crystal  space group  system  functional  remark  result  experimental value
HfTaNbAl9  Fmm2  -  PBEsol  -  density of states within about 0.4 eV of the Fermi level 0.247 states/eV per atom; shear modulus (Hill average) 102.7 GPa; Young's modulus (Hill average) 242.9 GPa; Poisson's ratio (Hill average) 0.183; longitudinal speed of sound in a polycrystal 6.639 km/s; transverse speed of sound in a polycrystal 4.135 km/s  -
orthorhombic MgY3O  Pmmm  -  rMS-RPBEl  -  volume 24 Å³ per atom  -
NaHF2  R-3m  -  PBEsol  -  highest zone-centre vibration of the computed cell 1640 cm⁻¹  -
triclinic Ba2LaRuO6  P-1  +1% biaxial strain parallel to (100)  PBEsol  not the ground state  largest spin moment on one atom 1.670 μB; energy relative to the unstrained cell 1.579 meV/atom; mean in-plane stress, positive in tension 1.656 GPa  unstrained Ba2LaRuO6 (P-1): ordered moment = 1.96 μB (powder, for Ru, neutron diffraction)
tetragonal TaGa2Al3  P-4m2  at the lattice parameters of HfGa2Al3  LDA (VWN)  -  density of states within about 0.2 eV of the Fermi level 0.425 states/eV per atom  -
monoclinic TaNb  P21/m  -  PBEsol  -  resistivity at 300 K 18 μΩ cm  Nb0.5Ta0.5 (alloy, Im-3m): resistivity = 16.66 μΩ cm (300 K, drawn wire)
rhombohedral Ba3SiSe4O  R3m  -  WC  doubtful: it includes the strain energy of another functional's geometry  formation energy -1.8 eV per atom  -
rhombohedral HgCd3S2Se2  R3m  -  HSE06  without LO-TO splitting  highest zone-center phonon frequency 283 cm⁻¹  -
Ta2O5  Cmmm  +3.6% biaxial strain in the (100) plane  DD-RSH-CAM+SOC  -  computed smallest direct gap 5.013 eV  unstrained Ta2O5 (Amm2): band gap = 4.0 eV (powder, diffuse reflectance)
ZrTiMoPd  F-43m  -  r2SCAN  -  formation energy -0.3 eV per atom  -
rhombohedral Ir4P4Te3S  R3  -1.5% biaxial strain parallel to (0001)  r2SCAN  without LO-TO splitting  highest zone-center phonon frequency 414 cm⁻¹  -
monoclinic In2Si2O7  C2/m  +1% [001] uniaxial strain  r2SCAN+D3(BJ)  -  computed band gap 3.7 eV  -
tetragonal CuNb2Sb3  P-4m2  +1.5% [001] uniaxial strain  r2SCAN  -  density of states within about 0.2 eV of the Fermi level 0.572 states/eV per atom; energy relative to the unstrained cell 2.567 meV/atom; uniaxial stress, positive in tension 2.705 GPa  -
CdCoSnSe4  I-4  -  r2SCAN  not the ground state  volume 27 Å³ per atom  -
rhombohedral FrOsF6  R-3m  -  HSE03  without LO-TO splitting  highest zone-center phonon frequency 690 cm⁻¹  -
K2Cu2SSe  Amm2  -  MACE-MPA-0+D3(BJ) (machine-learned potential)  -  shear modulus (Hill average) 8.70 GPa; Young's modulus (Hill average) 23.06 GPa; Poisson's ratio (Hill average) 0.326; longitudinal speed of sound in a polycrystal 3.239 km/s; transverse speed of sound in a polycrystal 1.647 km/s; elastic Debye temperature 182.5 K  -
monoclinic Cs2LiInI4  P2/m  -  r2SCAN  -  computed smallest direct gap 3.107 eV  -
hexagonal RbBC  P63/mmc  -  HSEsol  -  computed smallest direct gap 1.027 eV  -
rhombohedral AgInSe2  R-3m  +1.5% [1-100] uniaxial strain  LDA  -  volume 21 Å³ per atom  unstrained AgInSe2 (I-42d): volume = 27.27 Å³/atom (diffraction)
tetragonal TaGaAs  P4/nmm  -  r2SCAN+SOC  -  density of states within about 0.2 eV of the Fermi level 0.351 states/eV per atom  -
cubic CuPF6  Fm-3m  -  PET-MAD-S 1.6 (machine-learned potential)  -  shear modulus (Hill average) 3.85 GPa; Young's modulus (Hill average) 11.18 GPa; elastic constant C11 50.22 GPa; elastic constant C12 33.49 GPa; elastic constant C44 2.15 GPa; Poisson's ratio (Hill average) 0.452  -
orthorhombic Na3Sr3Zn3Bi2As  Imm2  -  PET-OMat-S (machine-learned potential)  -  bulk modulus 27 GPa  -
monoclinic AgIrCuAl3  P2/m  -  PBEsol  -  density 7.340 g/cm³; mean distance to the nearest neighbour 2.525 Å; lattice constant a 5.065 Å; lattice constant b 4.203 Å; lattice constant c 5.317 Å; β of the conventional cell 117.3 °  -
trigonal GaAl2N3  P3m1  -  PET-OMat-S (machine-learned potential)  -  mean lattice thermal conductivity at 300 K 122.8 W/(m K); lattice thermal conductivity across the c axis at 300 K 144.8 W/(m K); lattice thermal conductivity along the c axis at 300 K 78.64 W/(m K); mean lattice thermal conductivity at 300 K with a single isotope of each element 129.3 W/(m K)  -